| Crystal | Symmetry | Case | experiment | Theory | Remark | Result |
|---|---|---|---|---|---|---|
| rhombohedral Ga2Zn2Pt2Sc | R-3m | - | - | HSE06 hybrid DFT | doubtful: it includes the strain energy of another functional's geometry | formation energy from the elements -0.8 eV per atom |
| orthorhombic Zn2MgLa | Amm2 | - | - | MACE-MPA-0 (machine-learned potential) | doubtful: it relaxed to a cell whose proportions differ from the given one's by over 8% | softest optical mode frequency at q = 0 (negative if unstable) 82.09 cm^-1 |
| YZrCu2In2 | P-6m2 | - | - | DFT (PBEsol) | - | softest optical mode frequency at q = 0 (negative if unstable) 95.46 cm^-1 |
| orthorhombic Hg2MgSe3 | Cmc21 | - | - | optB86b-vdW | doubtful: the gap is so narrow that the bands may be inverted | conduction-band effective mass 0.03 m₀ |
| trigonal Al2SrC2 | P-3m1 | under biaxial strain of +1% in the (0001) plane | - | PET-OMat-S (machine-learned potential) | - | κ_l,avg (300 K) 16.20 W/m·K; κ_L (⊥ c, 300 K) 18.96 W/m·K; c-axis component of the lattice thermal conductivity tensor at 300 K 10.67 W/m·K; average κ_L at 300 K (isotopically pure) 16.39 W/m·K |
| rhombohedral SnIn2S | R-3m | - | - | HSE03 | - | softest optical mode frequency at q = 0 (negative if unstable) 67.59 cm^-1 |
| BaInP | P3m1 | - | - | r2SCAN meta-GGA | - | computed minimum direct band gap 0.770 eV |
| cubic Li6SbO5I | F-43m | - | - | HSE06 hybrid DFT | - | conduction-band effective mass 0.49 m₀ |
| YSeF | P-6m2 | - | - | DFT (PBEsol) | - | mean long-wavelength refractive index 2.613 |
| cubic GaRhRuHf | F-43m | - | - | PET-OMat-S (machine-learned potential) | - | longitudinal wave speed c_L in a polycrystal 5.105 km/s; S-wave velocity of the polycrystalline material 2.784 km/s; θ_D^el 371.3 K |
| orthorhombic ZnBa2O3 | Immm | - | - | HSE06 hybrid DFT | - | computed band-gap energy 2.2 eV |
| La3Zn2Al | P4/mmm | - | - | r2SCAN meta-GGA | - | density of electronic states g(E) within roughly 0.4 eV on either side of the Fermi level 0.857 states/eV per atom; highest Gamma-point phonon wavenumber of the calculated cell 221.5 cm^-1 |
| GaN | R3m | at 2.5 GPa | GaN (P63mc) at ambient pressure: volume = 11.52 Å³/atom (diffraction) | MACE-MPA-0 (machine-learned potential) | - | mean atomic volume 11 Å3/atom |
| Cu2ZnCl4 | I-42m | - | - | SCAN+rVV10 | - | computed band-gap energy 1.7 eV |
| orthorhombic AlPtLa2 | Amm2 | - | - | DFT (PBEsol) | - | cell length a 4.239 Å; b-axis lattice constant 4.600 Å; c lattice constant 10.63 Å; volumetric mass density 8.008 g/cm^3; average distance from each atom to its closest neighbor 2.797 Å |
| tetragonal SnNiAu | P4/nmm | - | - | DFT (PBEsol) | without LO-TO splitting | top zone-centre optical mode 208 cm^-1 |
| trigonal SnTiHfO6 | P312 | at 1.5 gigapascals | - | r2SCAN meta-GGA | - | cell length a 5.158 Å; c lattice constant 4.441 Å; volumetric mass density 7.160 g/cm^3; average distance from each atom to its closest neighbor 1.990 Å; shortest center-to-vertex distance in the Sn coordination polyhedron 2.089 Å; first-shell Sn bond distance (max.) 2.089 Å |
| rhombohedral germanium carbide (GeC) | R-3m | -1.5% (0001) biaxial strain, out-of-plane dimension fixed | - | HSE06 hybrid DFT | - | computed band-gap energy 1.0 eV |
| trigonal Hg2Mg2SSe3 | P3m1 | - | - | r2SCAN meta-GGA | - | volumetric mass density 5.525 g/cm^3; average distance from each atom to its closest neighbor 2.560 Å; cell length a 4.257 Å; c lattice constant 13.77 Å; average Mg-site bond length (4 nearest neighbors) 2.563 Å |
| cubic copper thiophosphate (Cu3PS4) | P-43m | - | - | vdW-DF3-opt1 | - | computed band-gap energy 0.0 eV |
| rhombohedral AlInPAs | R3m | under biaxial strain of +1% in the (0001) plane | - | r2SCAN meta-GGA | - | computed band-gap energy 1.6 eV |
| tetragonal CaSr3S2O2 | P4/mmm | - | - | r2SCAN meta-GGA | - | mean atomic volume 22 Å3/atom |
| orthorhombic AgCu3Nb6 | Amm2 | - | - | r2SCAN meta-GGA | - | formation energy from the elements 0.1 eV per atom |
| tetragonal AlGa3Ir4 | P4/mmm | - | - | r2SCAN meta-GGA | - | density of electronic states g(E) within roughly 0.2 eV on either side of the Fermi level 0.344 states/eV per atom |
| NbRuRhGa | F-43m | - | - | HSE06 hybrid DFT | - | computed band-gap energy 0.0 eV |
| tetragonal LiRbTe | P4/nmm | - | - | DFT (PBEsol) | - | conduction-band effective mass 0.23 m₀ |
| tetragonal Fe2ErSi2 | I4/mmm | - | - | HSE06 hybrid DFT | - | magnetic moment per atom 1.0 Bohr magnetons per atom |
| monoclinic PoSe2 | C2/m | - | - | PET-MAD-S 1.6+D3(BJ) (machine-learned potential) | - | incompressibility 26 GPa |
| Ge3Si2C | I-4m2 | -0.5% biaxial strain in the (001) plane | - | GFN1-xTB (tight binding) | - | mean atomic volume 20 Å3/atom |
| hexagonal AlCdB4 | P6/mmm | - | - | DFT (PBEsol) | doubtful: the cell is unstable against strain in DFT | elastic tensor component C11 458.0 GPa; elastic tensor component C12 89.10 GPa; elastic tensor component C13 75.54 GPa; elastic tensor component C33 180.4 GPa; elastic tensor component C44 -41.55 GPa |
| tetragonal Zn2MgO3 | I-4m2 | - | Zn2MgO3 (alloy, P63mc): band gap = 3.99 eV (film, optical transmission) | RS-DDH | - | computed minimum direct band gap 3.792 eV |
| marcasite-type ruthenium diantimonide | - | - | density = 9.18 g/cm³ (loellingite, 298 K), a = 5.951, b = 6.674, c = 3.179 Å (diffraction, on the paper's own axes) | r2SCAN meta-GGA | - | volumetric mass density 8.875 g/cm^3; average distance from each atom to its closest neighbor 2.643 Å; cell length a 5.978 Å; b-axis lattice constant 6.712 Å; c lattice constant 3.214 Å; average Ru-site bond length (6 nearest neighbors) 2.655 Å |